formula; symmetry; system; measured; method; result
ullmannite-type IrSbSe; -; Fe-on-Ir substitution (FeIr), 1/8 substitution; -; DD-RSH-CAM; "theoretical maximum bandgap in the neighbourhood of the Fermi energy 0.642 eV; theoretical HOMO-LUMO energy gap ΔEHL 0.642 eV; total spin magnetic moment of the cell 1 Bohr magnetons; maximum spin magnetic moment on a single atom 2.430 Bohr magnetons"
MgCu2SnSe4 (magnesium copper tin selenide); Pmn2_1; Zn-on-Cu substitution (ZnCu), 1/8 substitution; -; DFT (r2SCAN); "theoretical maximum bandgap in the neighbourhood of the Fermi energy 0.863 eV; theoretical HOMO-LUMO energy gap ΔEHL 0.000 eV"
SnSiGe2; Pmm2; -; -; r²SCANh; "theoretical maximum bandgap in the neighbourhood of the Fermi energy 0.420 eV; theoretical HOMO-LUMO energy gap ΔEHL 0.420 eV"
NaInGe2O6; C2/c; -; -; DFT (r2SCAN); "theoretical maximum bandgap in the neighbourhood of the Fermi energy 3.269 eV; theoretical HOMO-LUMO energy gap ΔEHL 3.269 eV"
Mn2O3 (manganic oxide); Ia-3; neutral interstitial H atom (H_i), supercell of 40 atoms; Mn2O3 (Ia-3): band gap = 1.4 eV (film, optical absorptance); r²SCAN50; "theoretical maximum bandgap in the neighbourhood of the Fermi energy 2.564 eV; theoretical HOMO-LUMO energy gap ΔEHL 2.564 eV; total spin magnetic moment of the cell 63 Bohr magnetons; maximum spin magnetic moment on a single atom 3.641 Bohr magnetons"
KIBr6; P-1; neutral H interstitial, 24-atom cell; -; hybrid DFT (HSE06); "theoretical maximum bandgap in the neighbourhood of the Fermi energy 1.615 eV; theoretical HOMO-LUMO energy gap ΔEHL 1.615 eV; total spin magnetic moment of the cell 1 Bohr magnetons; maximum spin magnetic moment on a single atom 0.457 Bohr magnetons"
Ga3Al2N2P3; I-4m2; neutral interstitial Li atom (Li_i), supercell of 50 atoms; -; hybrid DFT (HSE06); "theoretical maximum bandgap in the neighbourhood of the Fermi energy 0.611 eV; theoretical HOMO-LUMO energy gap ΔEHL 0.000 eV"
chalcopyrite copper indium selenide; -; -; band gap = 1.05 eV (optical absorption); hybrid DFT (HSE06); "theoretical maximum bandgap in the neighbourhood of the Fermi energy 0.773 eV; theoretical HOMO-LUMO energy gap ΔEHL 0.773 eV"
NbW2Mo2S10 (niobium tungsten molybdenum sulfide); -; neutral vacancy on the S sublattice (VS) (next to 2 Mo and 1 W) in a sheet, supercell of 30 atoms; -; DFT-PBEsol; "theoretical maximum bandgap in the neighbourhood of the Fermi energy 0.734 eV; theoretical HOMO-LUMO energy gap ΔEHL 0.000 eV"
InGa5P2As4; Cm; -; -; TPSSh; "theoretical maximum bandgap in the neighbourhood of the Fermi energy 1.340 eV; theoretical HOMO-LUMO energy gap ΔEHL 1.340 eV"
Ga6Al2P3As5; Pm; -; -; evGW@r²SCAN; "theoretical maximum bandgap in the neighbourhood of the Fermi energy 1.896 eV; theoretical HOMO-LUMO energy gap ΔEHL 1.896 eV"
AcScO3 (actinium scandium oxide); Imma; Zr-on-Ac substitution (ZrAc), 1/8 substitution; -; hybrid DFT (HSE06); "theoretical maximum bandgap in the neighbourhood of the Fermi energy 3.960 eV; theoretical HOMO-LUMO energy gap ΔEHL 1.603 eV; total spin magnetic moment of the cell 1 Bohr magnetons"